DFT results

[r2SCAN+D3(BJ)] MoVS2Se2 (P3m1, no. 156), at 3 GPa: electronic density of states near the Fermi level (within about 0.2 eV) = 0.159 states/eV per atom, spin polarization ratio near the Fermi energy = -62.14 %, largest on-site spin moment = 0.936 μB
[PBEsol] MgAg6Al (P-6m2, no. 187) (remark: without LO-TO splitting): highest-frequency Γ mode without LO–TO splitting = 239 1/cm
[PBEsol] Be2STe (I-42d) (remark: doubtful): me* = 0.34 m_e
[HSE06] Cu2TlGaSe4 (I-42m, no. 121) (remark: doubtful: the gap is so narrow that the bands may be inverted): directional harmonic mean hole mass ⟨1/mh*⟩⁻¹ = 0.121 m_e
[optB88-vdW] L10 iron platinum: lowest Γ-point phonon frequency excluding acoustic modes (imaginary reported as negative) = 152.5 1/cm
[PBEsol] BaIr2Sb2 (I4/mmm, no. 139): bulk resistivity × MFP, basal plane = 19.65 10⁻¹⁶ Ω m², ρ0 × λ (∥ c) = 14.18 10⁻¹⁶ Ω m², VRH Poisson's ratio = 0.291, aggregate compressional wave velocity VP = 3.453 km/s, polycrystalline shear wave velocity = 1.873 km/s, Debye temperature ΘD from the average sound velocity = 215.3 K
[HSE06] TiTaWPt (P4mm, no. 99): electronic density of states near the Fermi level (within about 0.2 eV) = 0.493 states/eV per atom, average Fermi velocity = 4.523 10⁵ m/s
[HSE06] lithium orthovanadate (I-42m, no. 121): calculated lowest direct band-gap energy E_dir = 5.811 eV; vs expt.: Li3VO4 (Pmn21): optical gap = 3.87 eV (single crystal, UV-visible transmission edge)
[PBEsol] InBAl6N8 (P3m1, no. 156): average volume per atom = 10 A^3/atom
[HISS] Pt2AgGa2 (P-3m1, no. 164), on the lattice of Pt2ZnGa2: electronic density of states near the Fermi level (within about 0.2 eV) = 0.280 states/eV per atom
[B3LYP] BaCu2O2 (I41/amd, no. 141): calculated lowest direct band-gap energy E_dir = 3.165 eV
[HSE06] Pd2PtAu (P4/mmm, no. 123), on the lattice of Pd2CoAu: lowest Γ-point phonon frequency excluding acoustic modes (imaginary reported as negative) = 86.74 1/cm
[r2SCAN] CuGa2AsS2 (I-4m2), +2% uniaxial strain along [100], other dimensions held (remark: without LO-TO splitting): highest-frequency Γ mode without LO–TO splitting = 340 1/cm
[SevenNet-0 (machine-learned potential)] CdGeAsSb (Cc, no. 9), on the lattice of CdSnAsSb (remark: without LO-TO splitting): highest-frequency Γ mode without LO–TO splitting = 179 1/cm
[HSE06] Y2PdSn3 (Cm), on the lattice of Ca2PdSn3 (remark: doubtful: a control may not isolate what it is meant to, or may not be quite as described): electronic density of states near the Fermi level (within about 0.2 eV) = 0.406 states/eV per atom
[PBEsol] In2AlNAs2 (P3m1, no. 156), on the lattice of In2AlNSb2 (remark: without LO-TO splitting): highest-frequency Γ mode without LO–TO splitting = 589 1/cm
[r2SCAN+rVV10] In2Ga2TeSe2S (Cm, no. 8): me* = 0.18 m_e
[HSE06] TaCo2Al (Fm-3m, no. 225), -1.5% uniaxial strain along [110]: calculated E_gap = 0.0 eV
[vdW-DF3-opt1] Mg2CdZnSe4 (Pmm2): me* = 0.13 m_e
[PET-OMAD-S (machine-learned potential)] NbPt (P4/mmm, no. 123): bulk modulus = 219 GPa
[r2SCAN] AgCNS (Pnnm, no. 58) (remark: without LO-TO splitting): highest-frequency Γ mode without LO–TO splitting = 2178 1/cm; vs expt.: AgCNS (C2/c): highest zone-centre phonon = 2150 cm⁻¹ (powder, Raman)
[r2SCAN] Pd4PtAg4 (I4/mmm), -2% uniaxial strain along [001]: unit-cell parameter a = 8.621 Å, unit-cell edge length c = 3.835 Å, calculated density = 12.26 g/cc, average distance from each atom to its closest neighbor = 2.781 Å, minimum first-shell distance around Ag = 2.781 Å, distance from silver to the furthest atom in its first coordination sphere = 2.924 Å
[HISS] CuAg2 (Fmmm, no. 69) (remark: doubtful: the cells may differ in a second way, such as a distortion that only some of them made, so their differences needn't come from the stated change): average volume per atom = 16 A^3/atom
[r2SCAN+SOC] Heusler VRu2Si (remark: not the ground state): calculated E_gap = 0.0 eV
[PBEsol] LaFeF6 (Fm-3m): Voigt–Reuss–Hill shear modulus = 28.60 GPa, isotropic Young's modulus in the Voigt–Reuss–Hill (VRH) scheme = 76.65 GPa, single-crystal elastic constant C11 = 197.1 GPa, single-crystal elastic constant C12 = 21.16 GPa, single-crystal elastic constant C44 = 10.26 GPa, largest on-site spin moment = 4.062 μB
[PBEsol] MoWAl (I4mm): Debye temperature ΘD from the average sound velocity = 398.1 K
[PET-MAD-S 1.6+D3(BJ) (machine-learned potential)] In2Sb2SeSTe4 (Cm, no. 8): bulk modulus = 29 GPa
[r2SCAN] Cs2P2SO5 (Imm2, no. 44), -1% biaxial strain in the (001) plane: average volume per atom = 23 A^3/atom
[HSEsol] SrPdF6 (Fm-3m, no. 225), +1% biaxial strain in the (001) plane (remark: without LO-TO splitting): highest-frequency Γ mode without LO–TO splitting = 644 1/cm
[HSE06] K2YScTe4 (P2/m, no. 10): unit-cell parameter a = 7.606 Å, length of lattice vector b = 4.390 Å, unit-cell edge length c = 8.565 Å, calculated density = 4.391 g/cc, average distance from each atom to its closest neighbor = 3.125 Å, β (conventional cell) = 107.2 degrees
[PBEsol] Ta2W2Al (I4/mmm, no. 139): bulk modulus = 220 GPa
[r2SCAN] YZrSn2 (Pm, no. 6): average volume per atom = 25 A^3/atom